Simulation summary

* CaSnO3 (R-3), +2.25% shear strain between [0001] and [1-100]: DD-r2SCANH calculated minimum direct energy gap 6.314 eV
* Pb3Zn3S2Se4 (P-3m1): HLE16 calculated minimum direct energy gap 1.371 eV
* BaScCuS3 (Cmcm): hybrid DFT (HSE06) calculated minimum direct energy gap 2.026 eV; vs expt.: optical gap 2.06 eV (at an unstated temperature, by diffuse reflectance, on a powder)
* C4H7BrINS2 (Cc), -1.5% uniaxial deformation along [100]: M08-HX calculated minimum direct energy gap 5.973 eV
* C4H5I3O3 (P-1), at 6 GPa: HSE06+D3 calculated minimum direct energy gap 2.528 eV
* Ga6AsSb5 (C222): evGW@r2SCAN calculated minimum direct energy gap 0.917 eV
* InAl4PSb4 (I-4): WC calculated minimum direct energy gap 1.264 eV
* SrGaSiH (P3m1), +2.4% equibiaxial strain in (10-10): SOGGA (remark: doubtful: the gap is so narrow that the bands may be crossed or inverted) calculated minimum direct energy gap 0.963 eV
* MgZn3Se4 (C2/m): DFT (r2SCAN) calculated minimum direct energy gap 0.735 eV
* Ag3CuS2 (I41/a), +0.8% biaxial strain in the (001) plane: mTASK calculated minimum direct energy gap 1.825 eV; vs expt.: unstrained Ag3CuS2 (room-temperature tetragonal, I41/amd): band gap 1.05 eV (powder, 300 K, diffuse reflectance)
* Hf2Ag2ZnF14 (C2/m), under 7.5 GPa: EV93 calculated minimum direct energy gap 0.890 eV
* Al2PbZrO6 (R3): hybrid DFT (HSE06) calculated minimum direct energy gap 4.727 eV, median optical transition energy 9.171 eV
* Al5InP2As4 (P3m1), +2% uniaxial strain along [1-100]: DFT (r2SCAN) calculated minimum direct energy gap 1.608 eV
* Cd3Zn2Te4Se (Cm), under 6 GPa: revM06 calculated minimum direct energy gap 3.334 eV
* Li3GaH6 (C2/m): hybrid DFT (HSE06) calculated minimum direct energy gap 3.376 eV
* LiNbIrIn (F-43m): HSE12 calculated minimum direct energy gap 1.830 eV, direction-averaged hole mass mh (harmonic mean) 0.300 mₑ